SrGeOSe2 [P2_12_12_1], at 300 K by r2SCAN => lattice thermal conductivity along the a axis 1.5 W/(m·K), lattice thermal conductivity κ_l in the b direction 0.83 W/(m·K), lattice thermal conductivity along the c axis 0.83 W/(m·K)
ZrMgN2 [R-3m], at 300 K by r2SCAN => intragranular κ_lat along the a axis (grain size 100 nm) 12 W/(m·K), κ_L ∥ b (within one 100 nm grain) 12 W/(m·K), κ_L ∥ c (within one 100 nm grain) 5.8 W/(m·K)
tetragonal rutile SnO2 by r2SCAN => specific heat c at T = 300 K 0.370 J/g·K
rhombohedral BiI3 [R-3] by r²SCAN+rVV10 => volume 42.9 Å3/atom [experimental value: volume 42.23 Å³/atom (diffraction)]
CdS [P6_3mc] by r2SCAN (remark: signs depend on the cell's orientation) => NLO coefficient d33 15.4 pm/V, NLO coefficient d31 -8.02 pm/V
Mg5ZnN4 [Pmmn] by r2SCAN => volume 12.1 Å3/atom
BiSrO2Cl [Cmcm] by r2SCAN => calculated lowest direct energy gap with spin–orbit effects 3.64 eV [experimental value: band gap 3.5 eV (powder)]
ULi6O6 [R-3m], at 600 K by r2SCAN => lattice thermal conductivity along the a axis 4.8 W/(m·K), lattice thermal conductivity κ_l in the b direction 4.8 W/(m·K), lattice thermal conductivity along the c axis 4.8 W/(m·K)
Tb2Te4O11 [C2/c], at 600 K by r2SCAN => lattice thermal conductivity along the a axis 1.9 W/(m·K), lattice thermal conductivity κ_l in the b direction 1.5 W/(m·K), lattice thermal conductivity along the c axis 1.4 W/(m·K)
GaAgSiSe4 [I-4] by r²SCAN+rVV10 and r²SCAN (remark: signs depend on the cell's orientation) => piezoelectric polarisation per unit strain, e14 0.17 C/m², piezoelectric polarisation per unit strain, e15 -0.05 C/m², piezoelectric polarisation per unit strain, e31 -0.01 C/m², piezoelectric polarisation per unit strain, e36 0.07 C/m²
In2AuAgS4 [I-42m] by r²SCAN+rVV10 (remark: has imaginary modes) => most negative vibrational frequency of the lattice -33 1/cm
MnZnTe2 [R3m] by r²SCAN+rVV10 (remark: without LO-TO splitting) => maximum zone-center phonon frequency (no LO-TO splitting) 201 1/cm
BiScO3 [P21/c] by r2SCAN => √⟨u²⟩ per Cartesian component for Bi at 298 K 0.087 Å, √⟨u²⟩ per Cartesian component for Sc at 298 K 0.077 Å, √⟨u²⟩ per Cartesian component for O at 298 K 0.094 Å
ordered CdTe0.25Se0.25S0.5 [I-42m] by r²SCAN+rVV10 => mean force-constant self-term for Cd 89 N/m, mean force-constant self-term for Te 121 N/m, mean force-constant self-term for Se 122 N/m, mean force-constant self-term for S 115 N/m
Au2CaF12 [P-4m2] by r2SCAN => ordinary index of refraction n_o (E ⊥ c) 1.599, refractive index n_c (E ∥ c) 1.594
DyNbO4 [C2/c] by r2SCAN => √⟨u²⟩ per Cartesian component for Dy at 0 K 0.030 Å, √⟨u²⟩ per Cartesian component for Nb at 0 K 0.032 Å, √⟨u²⟩ per Cartesian component for O at 0 K 0.056 Å
Al3Co3Si4 [Im-3m] by r2SCAN => electron–phonon mass-enhancement parameter λ 0.31, relative contribution of the three lowest phonon branches to λ 22 %, T_c 0.00 K, T_c (anisotropic) 0.00 K, γ (with electron-phonon mass enhancement) 7.5 mJ/(K² mol of formula units), N_↑(E_F) + N_↓(E_F) 0.24 per eV per atom
NdRbP4O12 [C2/c] by HSE06 => clamped-ion dielectric permittivity ε(∞) 2.52, refractive index n 1.59, Δn 0.004, below-bandgap Fresnel reflectance 0.051, electronic polarizability 20.2 Å³ per formula unit
Hf3Se2 [I4/mmm] by r2SCAN => free-carrier plasma frequency 3.5 eV, RMS Fermi speed 0.60 ×10⁶ m/s, N_↑(E_F) + N_↓(E_F) 0.29 per eV per atom, electron–phonon mass-enhancement parameter λ 0.28, electron-phonon coupling parameter for transport 0.33, phonon energy at which the cumulative transport electron-phonon coupling reaches half its total 10 meV
elpasolite-type N2H8NaAlF6, conduction electrons by r²SCAN + spin-orbit coupling => Seebeck coefficient at 600 K and a carrier concentration of 1e+18 cm⁻³ -503 uV/K, Seebeck coefficient at 600 K and a carrier concentration of 1e+19 cm⁻³ -307 uV/K, Seebeck coefficient at 600 K and a carrier concentration of 1e+20 cm⁻³ -130 uV/K
ordered Mg0.75Zn0.25O [P-43m], at 600 K by r2SCAN => frequency at 50% cumulative lattice thermal conductivity for 100 nm grains 146 1/cm, frequency at 90% cumulative lattice thermal conductivity for 100 nm grains 310 1/cm
ordered InSe0.5S0.5 [P3m1], p-type transport by HSE06 + spin-orbit coupling => (PF/τ)_max (300 K) 6.1 ×10¹⁰ W/(m K² s), (PF/τ)_max (600 K) 16 ×10¹⁰ W/(m K² s), (PF/τ)_max (900 K) 26 ×10¹⁰ W/(m K² s)
NiSiSe3 [C2/m], at 600 K by r²SCAN+rVV10 => frequency at 50% cumulative lattice thermal conductivity for 100 nm grains 70 1/cm, frequency at 90% cumulative lattice thermal conductivity for 100 nm grains 139 1/cm
Al2SbAs [I-42d] by r²SCAN+rVV10 and r²SCAN => maximum thickness-shear electromechanical coupling coefficient k² 0.1 %, largest effective transverse piezoelectric coefficient of a clamped film 0.08 C/m², max. energy harvesting FoM 0.1 GPa
TiSrTeO6 [P312] by r2SCAN => d_NN(Te–O) 1.93 Å, d_NN(Ti–O) 1.97 Å, d_NN(Sr–O) 2.55 Å
rock-salt HoP by r²SCAN + spin-orbit coupling (remark: The undoped crystal's own electrons and holes change the coefficient by 10 μV/K or more up to 10²⁰ per cm³ at 300 K, up to 10²¹ at 600 K and up to 10²¹ at 900 K, and the second set's often at heavier doping and lower temperature too. Those values, of which some even have their sign reversed, hang on the overlap, and on giving electrons and holes the same relaxation time. r2SCAN can close a real gap. In the DFT code and without spin-orbit coupling, HSE06 gives these bands no gap) => intrinsic σ/τ at 300 K 79 ×10¹⁸ per Ω m s, intrinsic σ/τ at 600 K 81 ×10¹⁸ per Ω m s, intrinsic σ/τ at 900 K 84 ×10¹⁸ per Ω m s
Sb2OSe2 [C2/m] by r²SCAN+rVV10 => constant-volume specific heat (Cv, 298 K) 0.273 J/g·K
Mg3Sr4F14 [P-62m] by r2SCAN => static ε_r 10.0
YIn(PO4)2 [I-4m2] by HSE06 => clamped-ion dielectric permittivity ε(∞) 3.10, refractive index n 1.76, Δn 0.089, below-bandgap Fresnel reflectance 0.076, electronic polarizability 13.6 Å³ per formula unit
TaLaCa2N4 [Pmn2_1], conduction electrons by HSE06 + spin-orbit coupling => Seebeck coefficient at 300 K and a carrier concentration of 1e+18 cm⁻³ -512 uV/K, Seebeck coefficient at 300 K and a carrier concentration of 1e+19 cm⁻³ -316 uV/K, Seebeck coefficient at 300 K and a carrier concentration of 1e+20 cm⁻³ -137 uV/K, Seebeck coefficient at 300 K and a carrier concentration of 1e+21 cm⁻³ -42 uV/K
Ag2CaBa2S4 [C2/m] by r²SCAN+rVV10 => average frequency weighted by the Ag partial VDOS 79 1/cm, average frequency weighted by the Ba partial VDOS 89 1/cm, average frequency weighted by the Ca partial VDOS 172 1/cm, average frequency weighted by the S partial VDOS 203 1/cm
stannite SnCdCu2Te4, at 300 K by r²SCAN+rVV10 => lattice thermal conductivity along the a axis 5.5 W/(m·K), lattice thermal conductivity κ_l in the b direction 5.5 W/(m·K), lattice thermal conductivity along the c axis 3.9 W/(m·K)